With DFT-r2SCAN, we obtain for epsilon-Bi2O3 (Pccn) (-1% uniaxial strain along [100]) a length of lattice vector a of 5.033 angstrom, a cell parameter along the b axis of 12.71 angstrom, a unit-cell parameter c of 5.616 angstrom, a crystal density of 8.617 g/cm3, a mean nearest-neighbour (NN) spacing of 2.118 angstrom and a minimum distance from Bi to its nearest neighbors of 2.100 angstrom. In experiments on Bi2O3 (Pccn), a = 4.955, b = 12.73, c = 5.585 Å (293 K, diffraction, on the paper's own axes). In experiments on unstrained Bi2O3 (monoclinic, P21/c), the density is 9.04 g/cm³. With mBEEF, we obtain for V4Pd (Fmmm) (at 12 GPa) an electronic density of states near the Fermi level (within about 0.2 eV) of 1.153 states/eV per atom.